## ZrPtNiGa in P-6m2
r2SCAN results
V/N: 16 Å³/atom

## Hg3In3As2PSe3 in Cm, +1.5% biaxial strain in the (010) plane
HSE06 results
V/N: 29 Å³/atom

## GaN in R3m, at 7.5 GPa
PBEsol results
V/N: 11 Å³/atom
experimental value: GaN (P63mc) at ambient pressure: volume 11.52 Å³/atom (diffraction)

## LiTaO3 in P-1
MACE-MPA-0 (machine-learned potential) results
V/N: 13 Å³/atom
experimental value: LiTaO3 (R3c): volume 10.57 Å³/atom (293 K, diffraction)

## Mg3TaIr4 in P4/mmm
PBEsol results
V/N: 15 Å³/atom

## Ca2LaSi6 in P6/mmm
PET-OMat-S (machine-learned potential) results
V/N: 21 Å³/atom

## beta-HgS, -0.5% uniaxial strain along [001]
PBEsol+D3 results
V/N: 24 Å³/atom
experimental value: unstrained HgS (F-43m): volume 25.05 Å³/atom (diffraction)

## MgRh2Al in P4/mmm
r2SCAN results
V/N: 14 Å³/atom

## Cu2HgSiSSe3 in Cm
HSE06 results
V/N: 22 Å³/atom

## CuAl3 in P2_1/m
LDA results
V/N: 14 Å³/atom

## Zr3HfTi2Ge2Si in Amm2
r2SCAN results
V/N: 19 Å³/atom

## Mn2N in P63/mmc, +3.6% biaxial strain in the (0001) plane
r2SCAN results
V/N: 9 Å³/atom

## YLu3S8 in P1
vdW-DF2 results
V/N: 24 Å³/atom

## La3In2Ga in P-3m1
PET-OMAD-S (machine-learned potential) results
V/N: 28 Å³/atom

## CdHg4Zn3Se8 in R3m
r2SCAN results
V/N: 27 Å³/atom

## SrCuO2 in Cmcm, at 7.5 GPa
PET-MAD-S 1.6 (machine-learned potential) results
V/N: 13 Å³/atom

## TiSiC2 in P-4m2
PBEsol results
V/N: 12 Å³/atom

## NbRu5 in Cmmm
r2SCAN+rVV10 results
V/N: 14 Å³/atom

## GaZn5 in P-3m1
vdW-DF3-opt2 results
V/N: 15 Å³/atom

## CuAgBi in P6_3mc
r2SCAN results
V/N: 21 Å³/atom

## Rb2NaRhI4Br2 in C2/m
PET-OMat-S (machine-learned potential) results
V/N: 42 Å³/atom

## CdZnSeTe in Pmm2, +1% biaxial strain in the (001) plane
SOGGA results
V/N: 28 Å³/atom

## CsNaZnO2 in C2/c
PBEsol results
V/N: 16 Å³/atom

## InNbO4 in I-4m2
HSE06 results
V/N: 14 Å³/atom
experimental value: InNbO4 (P2/c): volume 11.96 Å³/atom (diffraction)

## delafossite YCuO2 in R-3m, -1% uniaxial strain along [11-20]
PBEsol results
V/N: 15 Å³/atom

## Zr2Zn2Sn in Cmmm
HSE03 results
V/N: 19 Å³/atom

## SiC in Imm2
PBEsol results
V/N: 12 Å³/atom
experimental value: SiC (R3m): volume 10.33 Å³/atom (diffraction)

## Ra2AuInO4 in P4/mmm
PBEsol+SOC results
V/N: 19 Å³/atom

## TiMnCoGe in F-43m
r2SCAN+rVV10 results
V/N: 12 Å³/atom

## HfFeGa5 in P4/mmm
PET-OMAD-S (machine-learned potential) results
V/N: 16 Å³/atom

## Na2InAlSe3S in P1
r2SCAN results
V/N: 27 Å³/atom

## rock-salt PbS
PBEsol results
V/N: 26 Å³/atom
experimental value: volume 25.98 Å³/atom (200 K, diffraction)